Simulation summary

crystal & symmetry & system & theory & remark & work function Φ [eV] & expt. \\
\hline
CoPtSi2 & P21 & (001) surface, 9.4 Å film & PBEsol & - & 5.1 & - \\
Sb$_2$SeTe$_2$ & - & neutral $\mathrm{Vac_{Sb}}$ defect (next to 6 Te) in a sheet, supercell of 35 atoms & PBEsol & doubtful & 5.5 & - \\
ScYN$_2$ & P4/nmm & (100) face, slab thickness = 5.0 Å & r²SCAN & - & 3.0 & - \\
carbon & R$\bar{3}$m & atomically thin sheet, 3 ML & rVV10 & - & 4.3 & C (graphene, P63/mmc): work function 4.6 eV (monolayer) \\
gallium bismuthide & - & (110)-cut slab, about 11 Å thick, with arsenic in place of the outermost bismuth & PBEsol & - & 4.5 & - \\
Heusler AlRu$_2$Ti & - & (110) face, slab thickness = 12.8 Å & PBE & - & 4.4 & - \\
Ni$_4$ReMo & C2/m & (100) face, slab thickness = 3.8 Å & PBEsol & - & 4.6 & - \\
Ta$_2$TeS$_3$ & - & atomically thin sheet & revPBE & - & 5.3 & - \\